CaAgPb2 [P4/nmm] by LDA => calculated energy band gap 0.00 eV
Au2SnSb(10-10) [R-3m], 11.7 Å film by LDA => calculated energy band gap 0.00 eV
half-Heusler ZrIrAs [F-43m] by HSE => calculated energy band gap 1.08 eV
LaNbO4 (lanthanum niobate) [P2/c] by HSEsol+SOC => calculated energy band gap 4.95 eV [measured: LaNbO4 (monoclinic fergusonite, C2/c): band gap 4.35 eV (powder, UV-vis diffuse reflectance)]
KCaBrI2 [P21/m], (010) surface, 6.9 Å film by HSE => calculated energy band gap 4.45 eV
Al2Ga2PAs2Sb [P1] by HSE => calculated energy band gap 1.61 eV
BaSrSi [Pnma], (100) surface, 16.8 Å film by SG4 (remark: doubtful: the gap is so narrow that the bands may be crossed or inverted) => calculated energy band gap 0.12 eV
InAl2As2Sb [I-4m2] by optB86b-vdW => calculated energy band gap 0.65 eV
Ca2SnTe3 [Immm] by HSE => calculated energy band gap 1.59 eV
EuCa6 [R-3] by HSE => calculated energy band gap 0.00 eV
LiCaBi [Pnma], (001) surface, 12.6 Å film by HSE => calculated energy band gap 0.95 eV
RbLiCl2(100) [P4/nmm], 7.1 Å film by HSE => calculated energy band gap 5.92 eV
Ba2AgCu(11-20) [R3m], 4.6 Å film by SG4 => calculated energy band gap 0.00 eV
Zr4VIrGa2 [I4/mmm] by r²SCAN => calculated energy band gap 0.00 eV
In2CrAlO6 [R3] by DD-RSH-CAM => calculated energy band gap 4.93 eV
Sc2RuGeSi [C2/m], (010) surface, 4.0 Å film by HSE => calculated energy band gap 0.00 eV